Calculated properties

Crystal & Space group & Functional & Remark & Result & expt. \\
\hline
RbTaS₃ & Cmc2₁, No. 36 & HSE06 hybrid DFT & - & calculated smallest direct gap 1.94 eV & - \\
Ba2NiTaO6 & Fm-3m & r2SCAN+U & the magnetic order is undecided & maximum atomic magnetic moment μ_max 1.41 μ_B; net magnetization 0.09 T; Fermi-level spin polarization magnitude 100 %; E(lowest non-FM order) − E(FM) 3 meV per magnetic atom & - \\
Tl₂FeVS₄ & P4₂22, No. 93 & r2SCAN meta-GGA & - & magnetization M 0.00 μ_B/atom & - \\
Li2Ba2Ca & I4/mmm & r2SCAN meta-GGA & - & calculated density 2.50 g/cm³; energy of cohesion 1.78 eV per atom; DOS at E_F 0.82 per eV per atom & - \\
CaMgScF₇ & Imma, No. 74 & r2SCAN meta-GGA & - & calculated band gap 6.85 eV & - \\
Tl₂O₃ & Fddd, No. 70 & r2SCAN meta-GGA & - & formation energy from the elements -0.64 eV per atom & Tl2O3 (Ia-3): formation enthalpy -395 kJ/mol \\
Na₃Sc₂(BO₃)₃ & R3̄c, No. 167 & r2SCAN meta-GGA & - & volume 12.5 A^3/atom & volume 12.53 Å³/atom (293 K, diffraction) \\
TaMnCo₂As₂ & Pmn2₁, No. 31 & DFT (PBE) & - & volume 13.6 A^3/atom & - \\
Cs₂TlSbI₆ & R3̄, No. 148 & r2SCAN meta-GGA & - & formation energy from the elements -1.04 eV per atom & - \\
MgTiB₂H₂ & R3m, No. 160 & DFT (PBE) & - & bulk modulus B 144 GPa & - \\
V₂O₅ & Fdd2, No. 43 & r2SCAN meta-GGA & - & calculated density 2.22 g/cm³; energy of cohesion 5.78 eV per atom & V2O5 (Pmmn): cohesive energy 5.56 eV per atom; V2O5 (rhombic, Pmmn): density 3.357 g/cm³ (291 K) \\
Cs₂MgMnF₆ & R3̄m, No. 166 & r2SCAN+U & - & volume 16.5 A^3/atom & - \\
CrSnOsO₆ & P4₂nm, No. 102 & r2SCAN meta-GGA & - & formation energy from the elements -1.70 eV per atom & - \\
Hf₅Nb₂Te₄ & I4mm, No. 107 & DFT (PBE) & - & magnetization M 0.00 μ_B/atom & - \\
Rb₂KAlF₆ & I4/m, No. 87 & DFT (PBE) & - & calculated density 3.39 g/cm³; energy of cohesion 4.44 eV per atom & Rb2KAlF6 (elpasolite, Fm-3m): density 3.554 g/cm³ (single crystal, 293 K, X-ray density, single-crystal X-ray diffraction) \\
Li₃MnH₆ & R3, No. 146 & r2SCAN meta-GGA & - & calculated smallest direct gap 0.77 eV & - \\
YAlGe & Cmcm & r2SCAN meta-GGA & - & magnetization M 0.00 μ_B/atom & - \\
AgGaTe2 & I-42d & the RPA on formation and cohesion (on PBEsol's orbitals) & - & RPA formation energy -0.33 eV per atom; cohesive energy E_coh from ACFDT-RPA 2.74 eV per atom & formation enthalpy -140.2 kJ/mol, or -0.3633 eV/atom, cohesive energy 2.81 eV per atom (mass spectrometry) \\
AgVF₇ & Imma, No. 74 & r2SCAN+U & - & magnetization M 0.00 μ_B/atom & - \\
CoMnVN₃ & Cm, No. 8 & r2SCAN meta-GGA & - & magnetization M 0.00 μ_B/atom & - \\
MgSiO3 & R-3c & DFT (PBE) & - & calculated band gap 5.24 eV & MgSiO3 (enstatite, Pbca): band gap 8.8 eV (300 K, normal-incidence specular reflectance) \\
ordered Hf₀.₇Ti₀.₃O₂ & P2/c, No. 13 & HSE06 hybrid DFT & - & calculated band gap 5.17 eV & - \\
Mg₂ZrI₆ & P3̄m1, No. 164 & r2SCAN+rVV10 & - & magnetization M 0.00 μ_B/atom & - \\
ordered Cs₀.₅Rb₀.₅F & R3̄m, No. 166 & r2SCAN meta-GGA & - & volume 24.7 A^3/atom & - \\
Sr2Fe2OSe2F2 & I4/mmm & r2SCAN meta-GGA & - & rigidity modulus 40 GPa; modulus of elasticity in tension 101 GPa & - \\
double perovskite Cs₂AgAsCl₆ & - & r2SCAN+rVV10 & - & volume 27.7 A^3/atom & - \\
MoO₃ & R3c, No. 161 & r2SCAN meta-GGA & - & volume 13.5 A^3/atom & MoO3 (Pnma): volume 12.68 Å³/atom (diffraction) \\
LiLuMo₂O₈ & I4̄, No. 82 & HSE06 hybrid DFT & - & calculated band gap 4.44 eV & LiLuMo2O8 (scheelite-type, I41/a): band gap 3.58 eV \\
KPrP4O12 & P21 & r2SCAN meta-GGA & 4f levels left out & calculated band gap 6.22 eV & - \\
Ta3BN & Pnma & r2SCAN meta-GGA & - & formation energy from the elements -0.94 eV per atom & - \\
Cs₂LuAlO₄ & Pca2₁, No. 29 & r2SCAN meta-GGA & - & magnetization M 0.00 μ_B/atom & - \\
LiBaI₂Br & Cmcm, No. 63 & r2SCAN meta-GGA & - & formation energy from the elements -1.93 eV per atom & - \\